Mg2Co3Ni3C2 (P4mm) was studied in r2SCAN meta-GGA, where its volume equals 10.6 Å³ per atom.
Within r2SCAN meta-GGA, ordered Hg₀.₁₂₅Zn₀.₈₇₅S₀.₇₅Se₀.₂₅ (Cm) is found to have a calculated band gap of 1.65 eV.
Within DFT (PBEsol), Al7Ga2P3As6 (Cm) (-3% uniaxial strain along [100]) is found to have a hole mass (harmonic mean over directions) of 0.239 m_e, an energy relative to the unstrained cell of 7.092 meV/atom and a uniaxial stress, positive in tension of -3.357 GPa.
Within DFT (PBE), a 2D slab of Bi2 Se1 Te2 is found to have a mean in-plane Young's modulus of the sheet of 50.48 N/m.
ordered Ta₀.₅Nb₀.₅N (Pmma) (-0.5% uniaxial strain along [010]) was studied in r2SCAN meta-GGA, where its volume equals 10.6 Å³ per atom.
Within PET-OMAD-S+D3(BJ) (machine-learned potential), MgSc2Si2 (P4mm) is found to have a volume of 23.9 Å³ per atom.
Within HSE06@PBE, C3 Ga1 In1 N6 (R3c) is found to have a calculated smallest direct gap of 3.177 eV.
BaSb2O6 (P-31m) was studied in HSE06@PBE, where its calculated band gap equals 4.72 eV.
In the lab, Bi (R-3m) shows a volume of 35.07 Å³/atom (78 K, diffraction). simple cubic Bi (Pm-3m) was studied in LDA+SOC, where its volume equals 33.6 Å³ per atom.
Au1 I1 Te2 (Pmma) (+2.4% biaxial strain in the (001) plane, other dimensions held) was studied in DFT (PBE), where its energy relative to the unstrained cell equals 8.720 meV/atom and its mean in-plane stress, positive in tension equals 1.659 GPa.
Within DFT (PBE), δ′-Ti2N (I41/amd) (+0.8% biaxial strain in the (001) plane) is found to have a density of states within about 0.2 eV of the Fermi level of 0.462 states/eV per atom, an energy relative to the unstrained cell of 2.152 meV/atom and a mean in-plane stress, positive in tension of 3.404 GPa.
Cl6 Cu1 K2 Pb1 (Fm3̄m) (at 0.5 GPa) was studied in MACE-MPA-0 (machine-learned potential), where its volume equals 28.3 Å³ per atom.
In experiments on unstrained GaSb (zinc blende, F-43m), the highest zone-centre phonon is 225.6 cm⁻¹ (Raman scattering). Within DFT (PBEsol), wurtzite gallium antimonide (P6₃mc) (-1.5% uniaxial strain along [11-20], other dimensions held) (remark: without LO-TO splitting) is found to have a top optical phonon of 227 cm⁻¹.
CaAl2HfO6 (P4/mmm) was studied in rev-vdW-DF2, where its mean electron mass equals 0.56 electron masses.
Within SevenNet-l3i5 (machine-learned potential), Hg1 La2 O6 Sn1 (R3̄) (remark: without LO-TO splitting) is found to have a top optical phonon of 566 cm⁻¹.
Within PET-OMat-S (machine-learned potential), B4N3P (Cm) (+0.75% biaxial strain in the (001) plane) is found to have an energy relative to the unstrained cell of 1.602 meV/atom and a mean in-plane stress, positive in tension of 4.507 GPa.
Within PET-MAD-S 1.6 (machine-learned potential), ordered Ba₀.₅Sr₀.₅FCl (Imma) (-0.75% uniaxial strain along [001]) is found to have a volume of 21.7 Å³ per atom.
Within PBE+D3, B1 In1 N1 P1 (P3m1) is found to have a volume of 16.8 Å³ per atom.
Heusler VFe₂Al (-2% biaxial strain in the (110) plane) was studied in WC, where its energy relative to the unstrained cell equals 15.91 meV/atom and its mean in-plane stress, positive in tension equals -10.86 GPa.
Within DFT (PBEsol), Ga5InP6 (P3m1) is found to have a mean electron mass of 0.16 electron masses.
Experiment gives TiSi2 (Fddd) at ambient pressure a melting point of 1520 °C. C54-titanium disilicide (at 4.5 GPa) was studied in r2SCAN meta-GGA, where its density of states within about 0.2 eV of the Fermi level equals 0.334 states/eV per atom and its melting point equals 1963 K.
Within r2SCAN meta-GGA, TiTaAl2 (C2/m) (-0.75% uniaxial strain along [010]) is found to have a lattice constant a of 11.96 Å, a lattice constant b of 3.965 Å, a lattice constant c of 9.122 Å, a density of 7.239 g/cm³, a mean distance to the nearest neighbour of 2.806 Å and a shortest distance from Ta to its first shell of neighbours of 2.804 Å.
Within DFT (PBEsol), Cd2SSe (P3m1) (P3m1 order with 17% unlike pairs) is found to have an energy of formation of -0.60 eV per atom.
tantalum arsenide (I4₁md) (-2.25% biaxial strain in the (001) plane) was studied in r2SCAN meta-GGA, where its lowest optical phonon at the zone centre (negative if imaginary) equals 125.6 cm⁻¹.